DFT results

1. tetragonal MgIr2Be2 (P4/mbm): DFT (r2SCAN) shear modulus 108 GPa, Young's modulus 274 GPa
2. rhombohedral PuB6O12 (R-3): r2SCAN+rVV10 shear modulus 27 GPa, Young's modulus 70 GPa
3. monoclinic Tl2Cr3O12 (C2/c): r2SCAN+U theoretical least direct gap 1.73 eV
4. trigonal Cd2Sn7Te10(0001) (P-3m1): DFT (r2SCAN) surface energy 0.04 J/m²
5. monoclinic Sr2Bi2O5 (P21/m): hybrid DFT (HSE06) theoretical least direct gap 3.34 eV, theoretical band gap with spin-orbit coupling 3.23 eV, density 6.47 g/cm³, energy above competing phases -29 meV/atom [lab value: Sr2Bi2O5 (phase not stated): density 6.628 g/cm³ (from XRD lattice parameters)]
6. orthorhombic Ta10Ni2Rh3 (Pnnm): DFT (r2SCAN) shear modulus 106 GPa, Young's modulus 276 GPa
7. Zr2Re7N14 (Cmcm): DFT (r2SCAN) bulk modulus 233 GPa
8. tetragonal NaLi3Ca2Zr2F16 (P-4): r2SCAN+U, scaled to measurement energy of Mn²⁺'s emission from r2SCAN+U 2.41 eV
9. orthorhombic KTa2S4 (Pmmn): DFT (r2SCAN) bulk modulus 55 GPa
10. BaVO3Br (Pnma), (210) surface: DFT (r2SCAN) surface energy 0.35 J/m²
11. bixbyite-type Zr2ON2 (Ibca): DFT (r2SCAN) density 5.77 g/cm³, energy above competing phases 11 meV/atom, cohesive energy 7.14 eV/atom
12. orthorhombic YInS3(111) (Pnma): DFT (r2SCAN) (remark: perhaps lowered by a distortion) surface energy 0.65 J/m²
13. rhombohedral Hf3Au2C2(0001) (R-3m), slab: large: DFT (r2SCAN) adsorption energy of F by r2SCAN -0.38 eV
14. orthorhombic Sc4GeS2 (Cmcm): r2SCAN+rVV10 volume 19.2 Å³ per atom
15. orthorhombic Cu4Te5S (Pmmn): DFT (r2SCAN) bulk modulus 60 GPa
16. wolframite-type ScTaO4(010), on: cation: DFT (r2SCAN) adsorption energy of H2O on a metal or metalloid ion -1.11 eV, adsorption energy of NH3 on a metal or metalloid ion -1.12 eV, adsorption energy of H2O on a metal or metalloid ion less that of NH3 0.01 eV
17. rhombohedral RbHf3TiN5 (R3m): DFT (PBEsol) net magnetic moment 0.00 μB per atom
18. hexagonal Ca3Ga2As2S2 (P63/mmc): DFT (r2SCAN) net magnetic moment 0.00 μB per atom
19. cubic YOF (F-43m): PBE0 formation energy -4.01 eV per atom [lab value: YOF (R-3m): formation enthalpy -1235 kJ/mol, or -4.266 eV/atom (powder, 298 K, oxide melt drop solution calorimetry)]
20. B3AsO6 (P212121): r2SCAN+rVV10 energy above competing phases 55 meV/atom
21. rhombohedral SnGeSe2 (R3m): the study of doping limits (r2SCAN, against HSE06's band edges) p-type doping limit above the valence-band top -0.38 eV, n-type doping limit below the conduction-band bottom 0.45 eV
22. monoclinic Cs7BaPd12S16 (Cm): DFT (r2SCAN) (remark: the magnetic order is undecided) net magnetic moment 0.02 μB per atom
23. monoclinic Sr8Ag7Cu(AsO4)8 (C2): r2SCANh theoretical band gap with spin-orbit coupling 1.98 eV, density 5.21 g/cm³, energy above competing phases 47 meV/atom
24. tetragonal CaEr4Sb4Te (I4/mmm), H_i center: DFT (r2SCAN) (remark: 4f moments left out) change of the cell's net moment with one H atom added 0.00 μB
25. trigonal Na3Sn2GeP3 (P31m): r2SCAN+rVV10 shear modulus 23 GPa, Young's modulus 57 GPa
26. monoclinic Sr2Si3O8 (P21/c): DFT (r2SCAN) hole self-trapping energy 1.29 eV, depth of the self-trapped hole's level 2.87 eV, depth of the level of a hole self-trapped on O 2.87 eV
27. monoclinic Ga9Ge2SiBiAs5(100) (Cm): RPBE adsorption energy of H by RPBE -0.07 eV, adsorption energy of OH by RPBE 0.05 eV, adsorption energy of H less that of OH by RPBE -0.13 eV
28. monoclinic BaLaW2ON5 (Cm): DFT (r2SCAN) volume 13.6 Å³ per atom
29. orthorhombic HfMo2N4(110) (Pnnm): DFT (r2SCAN) surface energy 2.28 J/m²
30. rhombohedral Ti3Au2C2(0001) (R-3m): DFT (r2SCAN) adsorption energy of whole H2O in r2SCAN -0.26 eV
31. orthorhombic Ag2SnTeSe2 (Cmc21), no spin: r2SCAN+rVV10 formation energy -0.20 eV per atom
32. BaRh8Ga6Bi2 (Immm): DFT (r2SCAN) theoretical band gap 0.00 eV